r²SCAN run on Li5NCl2 (space group R-3m), +0.75% uniaxial strain along [1-100] finished: calculated Eg (direct) = 2.655 eV
GGA-PBEsol run on AgLaNCl (space group R3m), +3% biaxial strain in the (0001) plane finished: calculated Eg (direct) = 2.206 eV
LDA run on ScAlN2 (space group Pna21), -0.75% biaxial strain in the (100) plane finished: calculated Eg (direct) = 2.380 eV
GGA-PBEsol run on tetragonal ordered Mg0.5Zn0.5O (space group P4/mmm), -1.6% strain applied along the [110] axis finished: calculated Eg (direct) = 2.901 eV [expt.: Mg0.5Zn0.5O (alloy, P63mc): band gap 4.5 eV (film)]